{"formula": "CsLiMoO4", "sg": "F-43m", "xc": "AM05", "lowest optical phonon at the zone centre (negative if imaginary) [cm⁻¹]": -84.60}
{"formula": "ZnMg2O3", "sg": "#164", "case": "(0001) in-plane biaxial strain of -2.4%", "xc": "r²SCAN+D4", "volume [Å³/atom]": 9.0}
{"formula": "Sr3ZrRuO7", "sg": "I4mm", "xc": "SevenNet-0 (machine-learned potential)", "volume [Å³/atom]": 14.6}
{"formula": "wurtzite InAs", "case": "(0001) in-plane biaxial strain of -2%", "xc": "DFT (PBEsol)", "energy relative to the unstrained cell [meV/atom]": 8.552, "mean in-plane stress, positive in tension [GPa]": -2.490}
{"formula": "h-ScN", "sg": "P63/mmc", "case": "started as P63/mmc", "xc": "PET-OMat-S+D3(BJ) (machine-learned potential)", "volume [Å³/atom]": 13.3, "measured": "ScN (Fm-3m): volume = 11.46 Å³/atom (diffraction)"}
{"formula": "Sn3HfS8", "sg": "#166", "case": "-0.5% [1-100] uniaxial strain", "xc": "DFT (PBE)", "electron effective mass [m_e]": 0.45}
{"formula": "wurtzite SiC", "case": "initialized in the wurtzite phase", "xc": "DFT (PBE)", "remark": "doubtful: it includes the strain energy of another functional's geometry", "energy relative to the P3m1 structure [meV/atom]": 3.46}
{"formula": "Al4CuRh", "sg": "#65", "xc": "DFT (PBE)", "calculated band gap [eV]": 0.00}
{"formula": "Ga2B3N3P2", "sg": "Cm", "case": "at 5 GPa", "xc": "DFT (PBE)", "lattice constant a [Å]": 9.798, "lattice constant b [Å]": 3.083, "lattice constant c [Å]": 7.539, "density [g/cm³]": 4.491, "mean distance to the nearest neighbour [Å]": 1.718, "shortest distance from N to its first shell of neighbours [Å]": 1.514}
{"formula": "cubic CdS", "sg": "#216", "case": "(001) in-plane biaxial strain of -1%", "xc": "PET-OMat-S (machine-learned potential)", "energy relative to the unstrained cell [meV/atom]": 0.875, "mean in-plane stress, positive in tension [GPa]": -0.528}
{"formula": "CaAl2Si2-type Cd2BaAs2", "sg": "#164", "xc": "DFT (PBE)", "bulk modulus [GPa]": 45}
{"formula": "SnSiC2", "sg": "P3m1", "case": "P3m1 order with 38% unlike pairs", "xc": "r2SCAN meta-GGA", "remark": "doubtful: it includes the strain energy of another functional's geometry", "energy relative to the P63mc order [meV/atom]": 9.103}
{"formula": "BiSb3Si4O14", "sg": "#166", "xc": "DFT (PBE)", "volume [Å³/atom]": 10.9}
{"formula": "ZrCdSb2", "sg": "#156", "xc": "SCAN", "calculated band gap [eV]": 0.00}
{"formula": "WGeO4", "sg": "#13", "xc": "r2SCAN meta-GGA", "energy relative to the Pnna structure [meV/atom]": 77.33}
{"formula": "ordered Al0.5Ga0.5N", "sg": "#187", "xc": "vdW-DF-cx", "volume [Å³/atom]": 15.0}
{"formula": "Sn2Au3Ni3", "sg": "#160", "case": "at a pressure of 20 GPa", "xc": "vdW-DF-C09", "density of states within about 0.2 eV of the Fermi level [states/eV per atom]": 0.439}
{"formula": "Al8Mn4Zr", "sg": "#139", "case": "at a pressure of 4 GPa", "xc": "r2SCAN meta-GGA", "lattice constant a [Å]": 8.569, "lattice constant c [Å]": 4.802, "density [g/cm³]": 4.962, "mean distance to the nearest neighbour [Å]": 2.519, "shortest distance from Zr to its first shell of neighbours [Å]": 2.928, "longest distance from Zr to its first shell of neighbours [Å]": 3.259}
{"formula": "Ni3FeSi2", "sg": "#164", "case": "at a pressure of 12 GPa", "xc": "DFT (PBE)", "volume [Å³/atom]": 10.4}
{"formula": "Cr3SbO7", "sg": "R3m", "xc": "PBE+U", "magnetic moment [μB/atom]": 0.82}
{"formula": "AlScYN3", "sg": "#44", "xc": "PET-OMAD-S (machine-learned potential)", "formation energy [eV/atom]": -1.59}
{"formula": "MoLaMgRbO6", "sg": "#216", "xc": "DFT-LDA", "calculated band gap [eV]": 1.89}
{"formula": "SnGeSiO6", "sg": "#3", "xc": "DFT (PBE)", "remark": "doubtful", "hole mass (harmonic mean over directions) [m_e]": 2.784}
{"formula": "Sn2GePb", "sg": "#115", "xc": "DFT (PBEsol)", "density [g/cm³]": 6.488, "mean distance to the nearest neighbour [Å]": 2.740, "lattice constant a [Å]": 4.521, "lattice constant c [Å]": 6.478, "mean distance from the Pb site to its 4 nearest neighbours [Å]": 2.870}
{"formula": "TaTiCN", "sg": "#123", "xc": "DFT (PBEsol)", "elastic Debye temperature [K]": 691.9}
{"formula": "In2NBr", "sg": "#160", "case": "at a pressure of 1 GPa", "xc": "DFT (PBEsol)", "lattice constant a [Å]": 3.575, "lattice constant c [Å]": 24.66, "density [g/cm³]": 5.907, "mean distance to the nearest neighbour [Å]": 2.514, "shortest distance from Br to its first shell of neighbours [Å]": 2.926, "longest distance from Br to its first shell of neighbours [Å]": 2.937}
{"formula": "CoNd2O4", "sg": "#69", "xc": "DFT (PBEsol)", "remark": "not the ground state", "density [g/cm³]": 8.093, "mean distance to the nearest neighbour [Å]": 2.066, "lattice constant a [Å]": 5.212, "lattice constant b [Å]": 5.272, "lattice constant c [Å]": 12.29, "mean distance from the Co site to its 4 nearest neighbours [Å]": 1.853}
{"formula": "Co2PtNiSi4", "sg": "Pm", "case": "-1% biaxial strain in the (010) plane", "xc": "DFT (PBEsol)", "volume [Å³/atom]": 12.3}
{"formula": "WSTe", "sg": "#160", "case": "(0001) in-plane biaxial strain of +0.5%", "xc": "optB88-vdW", "remark": "without LO-TO splitting", "highest zone-center phonon [cm-1]": 379}
{"formula": "TaNO", "sg": "C2/m", "case": "-1.5% uniaxial strain along [010]", "xc": "SevenNet-0 (machine-learned potential)", "energy relative to the unstrained cell [meV/atom]": 2.272, "uniaxial stress, positive in tension [GPa]": -3.493}
{"formula": "FeNi3", "sg": "#139", "xc": "DFT (PBE)", "density of states within about 0.2 eV of the Fermi level [states/eV per atom]": 1.016, "mean Fermi velocity [10⁵ m/s]": 2.352, "spin polarisation near the Fermi level [%]": -68.64, "largest spin moment on one atom [μB]": 2.828, "measured": "FeNi3 (phase not stated): ordered moment = 2.91 μB (for Fe)"}
{"formula": "cubic PtK2Br6", "case": "(001) in-plane biaxial strain of +1.5%", "xc": "HSE06@PBE", "calculated smallest direct gap [eV]": 1.849}